Computed values

crystal  symmetry  theory  average volume per atom [Å^3/atom]  experimental value
MnO  C2/c  r2SCAN meta-GGA  12.4  MnO (Fm-3m): volume 10.96 Å³/atom (diffraction)
YGa4N5  R3m  r2SCAN meta-GGA  12.2  -
MgAg₄ intermetallic  I4/m  r2SCAN+rVV10  17.1  -
thallium indium sulfide TlIn₅S₈  C2/m  r2SCAN meta-GGA  23.9  -
IrO(OH)  Pnma  r2SCAN+rVV10  8.7  -
niobium technetium oxide Nb₄Tc₂O₁₇  P321  r2SCAN meta-GGA  15.6  -
MnTiN  P4/mmm  r2SCAN meta-GGA  10.9  -
Sr2Ge3  P-1  r2SCAN meta-GGA  28.4  -
CrRu₄ intermetallic  R3̄m  r2SCAN meta-GGA  13.5  -
CaSc₅V₃ intermetallic  P4/nmm  r2SCAN meta-GGA  22.4  -
cobalt molybdenum fluoride CoMoF₅  P1̄  r2SCAN+U  14.2  -
NbNi₂Pd₉ intermetallic  P3̄m1  r2SCAN meta-GGA  14.6  -
zirconium niobium tungsten nitride ZrNbWN₅  Cmc2₁  r2SCAN meta-GGA  13.2  -
tantalum cobalt silicide Ta₆Co₆Si  P6₃/mmc  r2SCAN meta-GGA  13.4  -
O₂Sc₂Te  P6₃/mmc  r2SCAN+rVV10  15.7  -
hexagonal cobalt(II) oxide  -  r2SCAN+U  11.9  CoO (Fm-3m): volume 9.65 Å³/atom (diffraction)
hafnium gallium carbide HfGaC  P4/nmm  r2SCAN meta-GGA  16.5  -
CaMo₄Au₂ intermetallic  Imma  r2SCAN meta-GGA  18.1  -
strontium scandium oxide SrScO₂  P2₁/m  r2SCAN meta-GGA  20.0  -
CGaGeO₆  Pmmn  r2SCAN+rVV10  12.9  -
CaLaNi4Pt6  P6/mmm  r2SCAN meta-GGA  16.6  -
W₂CuSn intermetallic  P2₁/m  r2SCAN meta-GGA  17.7  -
indium niobium telluride InNbTe₃  Amm2  r2SCAN+rVV10  28.3  -
gallium carbide Ga₃C  P1̄  r2SCAN meta-GGA  16.9  -